Calculated properties

At the CAM-B3LYP level, La2ScInO6 (space group R-3) shows a volume of 13.7 Å³ per atom.
At the GGA-PBEsol level, Ni4TaHfSi4 (space group Cmmm) (at 20 GPa) shows a volume of 11.9 Å³ per atom.
According to N12, CdAg2O4 (space group I41/a) has a volume of 12.4 Å³ per atom.
According to GGA-PBEsol, Be2PbSnSeTe3 (space group Pm) has a volume of 26.8 Å³ per atom.
According to r2SCAN+rVV10, Sn2P2Te5 (space group P-3m1) has a volume of 28.3 Å³ per atom.
According to PET-OMat-S (machine-learned potential), Al3PtMoTi (space group Amm2) has a volume of 15.3 Å³ per atom.
At the r²SCAN level, ordered Ge0.8Sn0.1Si0.1 (space group Cm) shows a volume of 23.6 Å³ per atom.
At the PET-OMAD-S (machine-learned potential) level, LaScAl2 (space group Fm-3m) shows a volume of 22.4 Å³ per atom.
In experiments on TiCs2F6 (P-3m1), the volume is 18.59 Å³/atom (295 K, diffraction). At the MACE-MPA-0 (machine-learned potential) level, TiCs2F6 (space group P-3m1) shows a volume of 20.1 Å³ per atom.
In the lab, SiO2 (P3221) shows a volume of 12.55 Å³/atom (diffraction). At the HISS level, SiO2 (space group Ibam) shows a volume of 13.5 Å³ per atom.
According to PET-OMat-S (machine-learned potential), NbSi2C3 (space group Imm2) has a volume of 11.7 Å³ per atom.
At the GGA-PBEsol level, ReRbCl6 (space group R-3) shows a volume of 26.2 Å³ per atom.